Calculated properties

r²SCAN predicts that ScBr2I [C2/m] (under biaxial strain of +2.4% in the (001) plane, other dimensions fixed) (remark: doubtful) has an effective mass of electrons of 1.96 m0.
HSE06+D3 gives C6H4BrNO [P21/c] (remark: doubtful) an effective mass of electrons of 6.17 m0.
rev-vdW-DF2 gives Zn4S2SeTe [P3m1] (-1% uniaxial strain along [0001]) (remark: doubtful: the gap is so narrow that the bands may be inverted) an effective mass of electrons of 0.11 m0.
mBEEF gives B2CS [I-42d] an effective mass of electrons of 0.36 m0.
TASK gives Na2ZnSiS4 [I-4] (under an applied pressure of 2 GPa) (remark: doubtful) an effective mass of electrons of 1.61 m0.
PBEsol gives Ta2MoO8 [Cmm2] an effective mass of electrons of 0.64 m0.
PBEsol predicts that K2SnAs2 [Ibam] (+0.8% uniaxial strain along [010]) has an effective mass of electrons of 0.16 m0.
rVV10 predicts that xenon (Xe) [Fm-3m] has an effective mass of electrons of 0.35 m0.
MS0 gives K2GeBr4 [I4/mmm] an effective mass of electrons of 0.19 m0.
r²SCAN predicts that SiGeO4 [I-4] (sheared by +1.8% between the [100] and [001] axes) has an effective mass of electrons of 0.54 m0.
PBEsol gives BaB2GeO6 [R-3] (remark: doubtful: two programs disagree under PBEsol) an effective mass of electrons of 1.29 m0.
r²SCAN gives Ba2MnS3 [Pnma] (remark: not the ground state) an effective mass of electrons of 1.30 m0.
HSE06 gives magnesium tungsten oxide (MgWO4) [I4_1/a] an effective mass of electrons of 1.21 m0.
PBEsol gives CuAu-ordered InGaP2 [P-4m2] an effective mass of electrons of 0.08 m0. Measurements on InGaP2 (alloy, F-43m) find an electron mass of 0.092 m_e (film, optically detected cyclotron resonance).
PBEsol gives Al2CS [I-42d] an effective mass of electrons of 0.32 m0.
PBEsol predicts that Sr3Ca5Ni2S12 [R32] has an effective mass of electrons of 0.52 m0.
r²SCAN predicts that Ag2CdSiSe2Te2 [C2] has an effective mass of electrons of 0.11 m0.
TASK gives silver tetrathiophosphate (Ag3PS4) [I-42m] an effective mass of electrons of 0.30 m0.
PBEsol predicts that calcium metavanadate (CaV2O6) [C2/m] (remark: doubtful) has an effective mass of electrons of 4.81 m0.
TASK predicts that PbHfSiO5 [C2/c] (at the lattice parameters of CaHfSiO5) has an effective mass of electrons of 1.27 m0.
HSE06 predicts that K2TeCl4Br2 [I4/mmm] has an effective mass of electrons of 0.53 m0.
rVV10 gives Si2H8N2 [P2_1/c] an effective mass of electrons of 0.64 m0.
LDA predicts that SrCdGeSe4 [Ama2] has an effective mass of electrons of 0.44 m0.
mBJ gives SrSn2Se3 [Immm] an effective mass of electrons of 0.20 m0.
LDA gives PbH3Br [Cmc2_1] an effective mass of electrons of 0.25 m0.
rVV10 gives C23H12F3NO6S4 [P-1] (under an applied pressure of 2 GPa) an effective mass of electrons of 4.14 m0.
PBEsol predicts that X2 phase yttrium monosilicate (under biaxial strain of +1.5% in the (010) plane, other dimensions fixed) has an effective mass of electrons of 0.54 m0.
r2SCAN+D3(BJ) gives Hf2Sn2S7Se [P3m1] an effective mass of electrons of 0.54 m0.
MGGAC gives Pb2GeBr6 [R-3m] an effective mass of electrons of 0.60 m0.
HSE06 gives Cs3Rb2CuBiSb [R3m] (under an applied pressure of 6 GPa) an effective mass of electrons of 0.44 m0.
TASK gives V2MoO8 [Cmm2] (uniaxial strain ∥ [100]: -0.75%) an effective mass of electrons of 1.08 m0.
HISS gives SrOsF6 [R-3] (remark: doubtful) an effective mass of electrons of 7.74 m0.